vdW-DF3-opt1 predicts that Mg2CdHgSe4 [Cm] has a theoretical electronic band gap of 0.43 eV.
WC gives a neutral missing Se atom (site 2 of 2) in Sn6As2Se3S [P-1] (36-atom cell) a mean density of states in a window of roughly ±0.4 eV centred on EF of 0.337 states/eV per atom.
OFR2 predicts that MgVGe [P4/nmm] has a mean density of states in a window of roughly ±0.2 eV centred on EF of 0.540 states/eV per atom.
HSE06 hybrid DFT gives Zr6GaBi2 [P-62m] a theoretical electronic band gap of 0.00 eV.
DFT-LDA predicts that I on the S site (site 4 of 4) in TaS4 [C2/c] (1 in 32) (remark: doubtful: it includes the strain energy of another functional's geometry) has a ΔE_sub of 0.03 eV.
DFT (PBEsol) predicts that W4NbMoGe4Si8 [Amm2] has a volume of 14.0 Å³ per atom.
HISS predicts that Nb substituting for Hf in a sheet of HfS2 (1 in 16) (remark: doubtful) has a theoretical largest energy gap near the Fermi level of 1.536 eV and a theoretical HOMO-LUMO gap of 1.536 eV.
DFT (PBEsol) gives an Au3Ga2Al(001) slab [Pmmn] (15.7 Å film) an E_surf of 0.91 J m⁻².
r²SCAN+D3(BJ) gives As substituting for S (site 3 of 4) in TaNb2ReS8 [Imm2] (1 in 16) a mean density of states in a window of roughly ±0.4 eV centred on EF of 0.390 states/eV per atom.
DFT (PBEsol) gives a TiTaNbIr(110) slab [F-43m] (13.4 Å film) an E_surf of 2.65 J m⁻².
HSE06 hybrid DFT gives N on the O site in infinite-layer CaCuO2 (1 in 16) a mean density of states in a window of roughly ±0.4 eV centred on EF of 0.193 states/eV per atom.
HSE06 hybrid DFT gives a TiMoAlC(11-20) slab [P63mc] (6.0 Å film) a theoretical electronic band gap of 0.00 eV.
r²SCAN+D3(BJ)-ATM predicts that the (001) surface of V2TiO5 [Cmcm] (9.7 Å film) has a VBM depth below vacuum of 3.83 eV.
r2SCAN meta-GGA predicts that Ag on the Zn site in Y2Co2Zn [P4/mbm] (1 in 6) has a lattice parameter a of 6.800 Å, a c-axis lattice parameter of 3.971 Å, an average distance from the dopant site to its 4 nearest neighbors of 2.872 Å and a lattice volume change on a per-atom basis of 0.571 %.
PET-MAD-S 1.6+D3(BJ) (machine-learned potential) gives neutral As on the Hg site (site 3 of 4) in CdHg4As2I4 [P21] (44-atom cell, from the pure elements) a ΔEf of 1.29 eV.
PBEsol+SOC predicts that cobalt antimonate [P-31m] (remark: not the ground state) has a theoretical electronic band gap of 0.26 eV. As measured, CoSb2O6 (P42/mnm) has an optical gap of 1.82 eV (powder, UV-visible spectroscopy).
SCAN gives HfNbZr2Ti4As4 [Amm2] a theoretical electronic band gap of 0.00 eV.
r²SCAN+rVV10 gives As on the Te site (9-fold site) in WSnS2Te2 [Cm] (1 in 12) an average distance from the dopant site to its 9 nearest neighbors of 3.124 Å.
r²SCAN+SOC predicts that Zr20AlSn11 [Amm2] has a mean density of states in a window of roughly ±0.4 eV centred on EF of 0.573 states/eV per atom.
r2SCAN meta-GGA gives TaMoCo3Al7 [P1] a mean density of states in a window of roughly ±0.4 eV centred on EF of 0.666 states/eV per atom.
r2SCAN meta-GGA predicts that a sheet of FeNiSe4 [C2/m] (2 layers) has a magnetic moment per atom of 0.28 μB per atom.
r2SCAN meta-GGA predicts that Hf on the Nb site in Nb2Ge [I4/mcm] (1 in 16) has a ΔE_sub of -0.47 eV.
PET-MAD-S 1.6 (machine-learned potential) gives Hf2Zr2S5Te3 [Pm] (remark: doubtful: it includes the strain energy of another functional's geometry) a formation enthalpy of -1.53 eV per atom.
BEEF-vdW predicts that a CrRuIrGa(110) slab [F-43m] (10.5 Å film) (remark: not the ground state) has a mean density of states in a window of roughly ±0.2 eV centred on EF of 0.863 states/eV per atom, a spin polarisation near the Fermi level of 46.12 % and a max. atomic spin moment ms of 2.363 μB.
MS0 predicts that Cl on the O site in BaCu2O4 [I41/a] (1 in 16) (remark: doubtful: it includes the strain energy of another functional's geometry) has a ΔE_sub of 1.22 eV.
HSE06 hybrid DFT gives neutral La on the Mg site (next to 1 Au, 5 La, 4 Mg and 2 Pd) in Mg4La2PdAu [Amm2] (32-atom cell) a mean density of states in a window of roughly ±0.4 eV centred on EF of 0.529 states/eV per atom.
r2SCAN meta-GGA predicts that Na2LiCa6N3Te3 [C2/m] has a formation enthalpy of -1.21 eV per atom.
HSE06 hybrid DFT predicts that Sr2CaMoO6 [P21/c] has a theoretical largest energy gap near the Fermi level of 3.786 eV and a theoretical HOMO-LUMO gap of 3.786 eV. As measured, Sr2CaMoO6 (P21/c) has a band gap of 2.7 eV (powder, diffuse reflectance).
r2SCAN meta-GGA predicts that HfAuAl [P63/mmc] has a mean density of states in a window of roughly ±0.2 eV centred on EF of 0.615 states/eV per atom.
HSEsol predicts that a V11Pt(001) slab [Immm] (6.2 Å film) has a mean density of states in a window of roughly ±0.2 eV centred on EF of 0.964 states/eV per atom.
HSE06 hybrid DFT predicts that a BaSrRhO3(100) slab [C2/m] (13.0 Å film) (remark: doubtful: it includes the strain energy of another functional's geometry) has an E_surf of 0.55 J m⁻².
rev-vdW-DF2 predicts that ordered GeS0.25Se0.75 [Pm] (remark: doubtful: two programs disagree under rev-vdW-DF2) has a theoretical largest energy gap near the Fermi level of 0.758 eV and a theoretical HOMO-LUMO gap of 0.758 eV. In the lab, GeS0.25Se0.75 (alloy, Pnma) shows a band gap of 1.27 eV (nanostructure, diffuse reflectance).